Computed values

We ran MACE-MPA-0 (machine-learned potential) on Al$_2$Ru (Fddd) and found that its K$_0$ is 184 GPa.

We ran PBE+D3(BJ) on Pt$_2$S$_7$TeV$_2$ (P3m1) and found that its ΔE$_f$ is -0.43 eV per atom.

We ran GW (G0W0 from PBEsol) on GeO$_8$Si$_3$ (C2/m) and found that its calculated smallest direct gap is 6.611 eV.

In experiments on unstrained O2Ti (rutile, P42/mnm), the band gap is 3.05 eV (crystalline). We ran GW (G0W0 from PBE) on rutile O$_2$Ti (ε$_{biax}$ = +1% in the (001) plane, all other strains zero) and found that its calculated VBM–CBM gap is 3.14 eV.

As measured, Si0.75Ge0.25 (diamond-type random alloy, Fd-3m) has a highest zone-centre phonon of 502 cm⁻¹ (film, 300 K, Raman scattering). When GeSi$_3$ (P3m1) (at 2 GPa) is calculated with revPBE (remark: without LO-TO splitting), the maximum zone-center phonon frequency (no LO-TO splitting) is 489 cm^-1.

We ran MACE-MPA-0 (machine-learned potential) on O$_8$PbTi$_3$ (Cmmm) and found that its volume per atom is 11.6 Å³/atom.

We ran r2SCAN+rVV10 on BrMg$_2$P (R3m) and found that its CBM effective mass is 0.23 m₀.

When As$_4$In$_5$P (Cm) is calculated with r2SCAN+D4 (remark: doubtful: the gap is so narrow that the bands may be inverted), the CBM effective mass is 0.02 m₀.